Computed values

formula, space group, system, measured, theory, result
tetragonal PtAg3, #123, -, -, SCAN+rVV10, formation enthalpy 0.0 eV/atom
rocksalt TaC, #225, -, "a = 4.456 Å, density 14.5 g/cm³ (NaCl type, X-ray density)", DFT (r2SCAN), cell length a 4.463 Å; crystal density 14.42 g/cc; avg. NN distance r_NN 2.231 Å; average distance from Ta to its 6 nearest neighbors 2.231 Å
10H-SiC, #156, under an applied pressure of 4 GPa, SiC (P3m1) at ambient pressure: volume 10.34 Å³/atom (diffraction), GFN1-xTB (tight binding), mean atomic volume 11 Å3/atom
orthorhombic TiCu3, #59, -0.5% uniaxial deformation along [100], -, DFT (LDA), DOS within ~0.2 eV of E_F 0.666 states/eV per atom
tetragonal FeRh3Al2, #123, -, -, DFT-PBEsol, computed E_g 0.0 eV
orthorhombic BaTiRhP2, #22, -, -, r2SCAN-L, mean atomic volume 21 Å3/atom
WAs2, P-6m2, -, -, DFT-PBEsol, lowest zone-center optical phonon frequency (negative if imaginary) 180.0 1/cm
NbCoSi, F-43m, -, -, PET-OMat-S (machine-learned potential), formation enthalpy -0.6 eV/atom